Calculated properties

Co2Pd3Ni2 in R3m, Cu substituting for Co (next to 6 Co and 6 Pd), 12.5% Cu by PBEsol => mean density of states in a window of roughly ±0.4 eV centred on E_F 1.256 states/eV per atom, spin polarisation near the Fermi level -61.86 %, total spin magnetic moment of the cell 21.38 μ_B, largest atomic spin magnetic moment 1.972 μ_B
Ta2Hf3S2Se8 in Cm, neutral Hf-site vacancy (site 3 of 3), 30-atom host supercell by MS-PBEl => mean density of states in a window of roughly ±0.4 eV centred on E_F 0.238 states/eV per atom
PtScMg in Pnma by HSE06 => mean density of states in a window of roughly ±0.4 eV centred on E_F 0.465 states/eV per atom
MgAu6Zn5 in C2/m, neutral C interstitial, 24-atom cell by BEEF-vdW => mean density of states in a window of roughly ±0.4 eV centred on E_F 0.272 states/eV per atom
Ge2BiInTe5 in P3m1, neutral Te-site vacancy (site 4 of 5), 36-atom host supercell by optB88-vdW => mean density of states in a window of roughly ±0.4 eV centred on E_F 0.314 states/eV per atom
In2Pd5Ge in Pbam, substitutional Zn on the In site, on 1 of 8 sublattice sites by HSE06 => mean density of states in a window of roughly ±0.4 eV centred on E_F 0.288 states/eV per atom
TcBr3 in Pmmn by r2SCAN+rVV10 => mean density of states in a window of roughly ±0.4 eV centred on E_F 0.859 states/eV per atom
CaNi8 in I4/mmm, neutral N interstitial, 27-atom cell by r2SCAN+rVV10 => mean density of states in a window of roughly ±0.4 eV centred on E_F 1.032 states/eV per atom, spin polarisation near the Fermi level -62.70 %, total spin magnetic moment of the cell 13.38 μ_B, largest atomic spin magnetic moment 0.722 μ_B
TiLaO3 in R-3c, substitutional N on the O site, on 1 of 18 sublattice sites by PBEsol => mean density of states in a window of roughly ±0.4 eV centred on E_F 0.424 states/eV per atom
Bi2PtNiO8 in P2/m, substitutional Sn on the Bi site, on 1 of 4 sublattice sites by PBEsol => mean density of states in a window of roughly ±0.4 eV centred on E_F 0.350 states/eV per atom, spin polarisation near the Fermi level 4.41 %, total spin magnetic moment of the cell 2.787 μ_B, largest atomic spin magnetic moment 0.870 μ_B
V3Sn in P4/mmm by HISS => mean density of states in a window of roughly ±0.4 eV centred on E_F 0.615 states/eV per atom
Sc2ZrGa9 in P4/mmm by HSE06 => mean density of states in a window of roughly ±0.4 eV centred on E_F 0.310 states/eV per atom
6R-TaSe2 in R3m, Pd substituting for Ta (site 2 of 2), 1 in 8 by HISS => mean density of states in a window of roughly ±0.4 eV centred on E_F 0.228 states/eV per atom
TlPdY in P31m by PBEsol => mean density of states in a window of roughly ±0.4 eV centred on E_F 0.611 states/eV per atom
Al8C3N4 in R-3m, O substituting for N (site 2 of 2), 1 in 12 by r2SCAN => mean density of states in a window of roughly ±0.4 eV centred on E_F 0.090 states/eV per atom
Al3PdZr2 in R-3m, substitutional Y on the Zr site, on 1 of 8 sublattice sites by r2SCAN+SOC => mean density of states in a window of roughly ±0.4 eV centred on E_F 0.785 states/eV per atom
Nb14WMn in P4/mmm, neutral Mn-on-Nb antisite (site 4 of 5), 32-atom cell by HSE06 => mean density of states in a window of roughly ±0.4 eV centred on E_F 0.954 states/eV per atom
ZrHf2NaO6 in Cm by PBEsol => mean density of states in a window of roughly ±0.4 eV centred on E_F 0.284 states/eV per atom
MnLaGe in P4/nmm by r2SCAN+rVV10 => mean density of states in a window of roughly ±0.4 eV centred on E_F 0.591 states/eV per atom, spin polarisation near the Fermi level -45.41 %, largest atomic spin magnetic moment 4.043 μ_B; vs measured: ordered moment 2.41 μB (for Mn, 280 K, neutron powder diffraction)
Cu3Au in P63/mmc, substitutional Mn on the Cu site, on 1 of 18 sublattice sites by BEEF-vdW (remark: doubtful) => mean density of states in a window of roughly ±0.4 eV centred on E_F 0.346 states/eV per atom
W7Ti in Im-3m, neutral W-site vacancy (next to 2 Ti and 6 W), 32-atom host supercell by LAK => mean density of states in a window of roughly ±0.4 eV centred on E_F 0.545 states/eV per atom
HfSnS2Te2 in P3m1, Cl substituting for Te (site 4 of 4), 1 in 12 by HISS => mean density of states in a window of roughly ±0.4 eV centred on E_F 0.226 states/eV per atom
Al2PtMo4Nb in Pm by HSE12+SOC => mean density of states in a window of roughly ±0.4 eV centred on E_F 0.419 states/eV per atom
Nb3TaCu2Sb6 in Fmm2 by WC => mean density of states in a window of roughly ±0.4 eV centred on E_F 0.578 states/eV per atom
AgAu3Sr2 in Fmmm by vdW-DF => mean density of states in a window of roughly ±0.4 eV centred on E_F 0.344 states/eV per atom
InSc4GeC2 in P-6m2 by MS-B86bl => mean density of states in a window of roughly ±0.4 eV centred on E_F 0.374 states/eV per atom
GeSiC in I41md, (110) surface, 3.6 Å film by mBEEF => mean density of states in a window of roughly ±0.4 eV centred on E_F 0.387 states/eV per atom
Cu13Ni2 in P-1, neutral interstitial C atom, 30-atom host supercell by LDA => mean density of states in a window of roughly ±0.4 eV centred on E_F 0.411 states/eV per atom
Sc8Si3Te4Se in R-3m by BEEF-vdW => mean density of states in a window of roughly ±0.4 eV centred on E_F 0.365 states/eV per atom
Cu2GeTe3 in Cm, substitutional W on the Ge site, on 1 of 5 sublattice sites by PBEsol (remark: doubtful: the average over energy may be far from the value at the Fermi level itself, and can even change the other way) => mean density of states in a window of roughly ±0.4 eV centred on E_F 0.261 states/eV per atom
Zr6InAl in Pm-3, neutral Al-on-In antisite, 32-atom cell by r2SCAN+SOC => mean density of states in a window of roughly ±0.4 eV centred on E_F 1.078 states/eV per atom
ScCuIn in P31m, neutral Cu vacancy (next to 6 In and 3 Sc), 27-atom cell by r2SCAN+SOC => mean density of states in a window of roughly ±0.4 eV centred on E_F 0.488 states/eV per atom